PET-OMat-S (machine-learned potential) predicts that SnGe9 (space group Imm2, #44) has an E_f of 0.02 eV atom⁻¹.

DFT-LDA predicts that Sc2GeSnO6 (space group R3) (remark: doubtful: it includes the strain energy of another functional's geometry) has an E_f of -2.75 eV atom⁻¹.

DFT (PBE) gives calcium nitride fluoride (space group P-3m1, #164) an E_f of -1.97 eV atom⁻¹.

rSCAN gives Ni2CoIn3 (space group Cmmm, #65) (remark: doubtful: it includes the strain energy of another functional's geometry) an E_f of -0.09 eV atom⁻¹.

rVV10 gives TiPdTe4 (space group P2/m, #10) an E_f of -0.40 eV atom⁻¹.

DFT (PBE) gives 2H-SiC (space group P63mc) (started as wurtzite) an E_f of -0.23 eV atom⁻¹. Experiment gives SiC (β, F-43m) a formation enthalpy of -65 kJ/mol (298.15 K).

r2SCAN meta-GGA gives Sn3GeO4 (space group Cm, #8) (remark: doubtful: it includes the strain energy of another functional's geometry) an E_f of -1.34 eV atom⁻¹.

DFT (PBEsol) predicts that hafnium titanate (space group C2/m, #12) (remark: doubtful: it includes the strain energy of another functional's geometry) has an E_f of -3.26 eV atom⁻¹. In the lab, HfTiO4 (orthorhombic alpha-PbO2 type, disordered, Pbcn) shows a formation enthalpy of -2034 kJ/mol (powder, 298 K, oxide-melt solution calorimetry with tabulated oxide enthalpies).

DFT (PBEsol) gives Li2PdH2 (space group I4/mmm) an E_f of -0.46 eV atom⁻¹.

DFT (PBE) gives Mn2Fe5Pt (space group Amm2, #38) (remark: doubtful: it includes the strain energy of another functional's geometry) an E_f of 0.08 eV atom⁻¹.

DFT (PBEsol) gives HAlS2 (space group Pnma, #62) an E_f of -0.75 eV atom⁻¹.

PET-OMat-S (machine-learned potential) predicts that InGa5AsSb5 (space group Pmm2, #25) has an E_f of -0.14 eV atom⁻¹.